Al₅Ta (No. 167)
functional: PET-OMat-S (machine-learned potential)
energy of formation: -0.18 eV per atom

InTiP₂ (No. 123)
functional: SevenNet-l3i5 (machine-learned potential)
bulk modulus: 92 GPa

TaNb₂VO₈ (No. 35), -1.5% biaxial strain in the (001) plane
functional: SCAN
calculated band gap: 0.00 eV

In₃PAs₂ (No. 44)
functional: DFT (LDA)
volume: 26.6 Å³ per atom

palladium silicide (No. 139)
functional: DFT (LDA)
energy of formation: -0.68 eV per atom
measured: Pd2Si (P-62m): formation enthalpy -240.2 kJ/mol

Ti₂PbBaO₆ (No. 6)
functional: PET-OMat-S+D3(BJ) (machine-learned potential)
volume: 12.9 Å³ per atom

VAlTe₄, 2D slab, +1.6% biaxial strain in its plane
functional: DFT-PBEsol
work function: 5.05 eV

Fe₄STe₃ (No. 38)
functional: DFT (LDA)
density of states within about 0.2 eV of the Fermi level: 0.852 states/eV per atom
spin polarisation near the Fermi level: 5.55 %
largest spin moment on one atom: 2.126 μB

Hf₄Sr₂PbBaO₁₂ (No. 139), +0.5% biaxial strain in the (001) plane
functional: DFT-PBE
volume: 14.5 Å³ per atom

B8 magnesium telluride
functional: GW (G0W0@PBEsol)
calculated smallest direct gap: 2.911 eV
measured: MgTe (F-43m): band gap 3.6 eV

Ga₂NAs (No. 160), +0.75% uniaxial strain along [1-100]
functional: DFT-PBE
density of states within about 0.2 eV of the Fermi level: 0.137 states/eV per atom
energy relative to the unstrained cell: 0.350 meV/atom
uniaxial stress, positive in tension: 0.753 GPa

HfTiN2 (P-6m2)
functional: WC
net moment: 0.16 μB per atom